DFT results

SrSn2S3 (Imm2) / r2SCAN+rVV10 / E_form: -1.12 eV per atom
BaPtSb (I41md), (112) surface / DFT (r2SCAN) / γ_surf: 0.58 J m⁻²
triclinic MgMo₉Zn₇Al₁₈Ge (P1) / DFT (r2SCAN) / atomic volume: 14.7 A^3/atom
chalcopyrite ZnSnAs2 (I-42d) / hybrid DFT (HSE06) / theoretical bandgap energy: 0.76 eV [measured: band gap 0.73 eV (chalcopyrite, 300 K)]
monoclinic lithium disilicate (Li₂Si₂O₅) (P2/c) / DFT (r2SCAN) / E_form: -2.83 eV per atom [measured: Li2Si2O5 (Ccc2): formation enthalpy -2560 kJ/mol (powder, 298.15 K, hydrofluoric acid solution calorimetry)]
monoclinic W₅ReSi₁₂ (P2/m), (311̄) face / the study of adsorption in HSE06+D4 (starting from r2SCAN's structures) / H adsorption energy (HSE06+D4): -0.71 eV / Cl adsorption energy (HSE06+D4): -1.61 eV / HSE06+D4 adsorption energy difference (H minus Cl): 0.90 eV
rhombohedral AgIrS₂ (R3̄m) / hybrid DFT (HSE06) / atomic volume: 19.6 A^3/atom
monoclinic NiAu₃₀ZnTl₁₆As₄P₂₈ (Pm) / DFT (r2SCAN) / E_form: -0.17 eV per atom
monoclinic MgSn₂Se₅ (P2/c) / r2SCAN+rVV10 / total magnetic moment per atom: 0.00 Bohr magnetons per atom
cubic TaNi₄Zn (F4̄3m) / DFT (r2SCAN) / B0: 222 GPa
YPd2In (I4/mmm) / DFT (r2SCAN) / mass per unit volume: 8.98 g/cm^3 / decomposition energy (negative if stable): 44 meV atom⁻¹ / crystal binding energy relative to isolated atoms: 4.51 eV per atom / N(EF): 0.34 per eV per atom
orthorhombic InNbWO₆ (Ima2) / r2SCAN+U / atomic volume: 15.8 A^3/atom
monoclinic TmCu₃I₃Cl₃ (C2/m) / DFT (r2SCAN) / mass per unit volume: 4.75 g/cm^3 / decomposition energy (negative if stable): 19 meV atom⁻¹
pseudowollastonite-type barium germanate / a search for surface states (r2SCAN) (remark: may differ on a face or cut of like energy) / theoretical portion of the bandgap spanned by surface states: 0.81 eV / theoretical extent of occupied surface states into the band gap: 0.81 eV / theoretical intrusion of empty surface bands into the bulk gap: 0.00 eV
rhombohedral Ca₂Pd₃Ag₁₄ (R3̄m), (101̄1) face / RPBE / RPBE E_ads(CO₂, molecular): -0.46 eV
rhombohedral MgCu₃ (R3̄m) / DFT (r2SCAN) / E_form: -0.06 eV per atom
trigonal BSCl (P3̄m1) / r2SCAN+D4 / total magnetic moment per atom: 0.00 Bohr magnetons per atom
monoclinic HfRe₂N₆ (C2/m), (001) face / r2SCAN+rVV10 / semilocal ionization energy: 6.43 eV / electron affinity (semilocal DFT): 5.68 eV
triclinic TiV₁₉O₂₀ (P1̄) / r2SCAN+U / E_form: -2.13 eV per atom
tetragonal In₄Se₃S₃ (I4₁md) / r2SCAN+rVV10 / B0: 52 GPa
cubic Ta₇W (Pm3̄) / r2SCAN+rVV10 / shear modulus: 55 GPa / Young modulus: 151 GPa
cubic Gd₄PdGa₁₂ (Im3̄m) / DFT (r2SCAN) / B0: 85 GPa
half-Heusler TiPtGe (F4̄3m), (100) face, slab: large / the study of adsorption in HSE06 (starting from r2SCAN+rVV10's structures) / ΔE_ads(CO) at the HSE06 level: -1.80 eV
tetragonal iron palladium (FePd) (P4/nmm) / DFT (r2SCAN) / site magnetic moment (max.): 3.19 μ_B / saturation magnetization: 1.44 T / abs(P(EF)): 61 % / min(E_non-FM) − EFM: 7 meV per magnetic atom [measured: FePd (CuAuI type, P4/mmm): ordered moment 2.85 μB (for Fe); FePd (P4/mmm): saturation magnetisation 1.382 T]